Computed values

Crystal, Symmetry, experiment, Method, Formation energy [eV/atom]
monoclinic GeB₂As₄O₁₁, C2, -, HSE, -1.61
cubic SrPr₃Te₄, Pm3̄m, -, r²SCAN, -1.75
monoclinic Li₃NiIr₅Zn, Cm, -, r²SCAN, -0.19
triclinic Re₂PS₄I₂, P1̄, -, vdW-DF-cx, -0.41
triclinic Cs₂TlInSb₂, P1̄, -, r²SCAN+rVV10, -0.50
cubic RhSb₃, Im3̄, "formation enthalpy = -140 kJ/mol, or -0.35 eV per atom (give or take 0.022, by direct synthesis calorimetry)", r²SCAN, -0.44
rhombohedral Ba₄Bi₃HgO₁₂, R3̄c, -, GGA-PBEsol, -1.77
monoclinic MgZn₄InAlO₈, Pm, -, r²SCAN, -2.12
monoclinic Lu₄V₃IrB₁₆, Pm, -, HSE, -0.78
zinc-blende ZnS, -, "formation enthalpy = -206 kJ/mol (sphalerite, 298 K)", HSE, -0.97
cubic Zr₂CuZn, Fm3̄m, -, r²SCAN, -0.18
rhombohedral HgGa₂Te₂, R3̄m, -, r²SCAN+D4, -0.25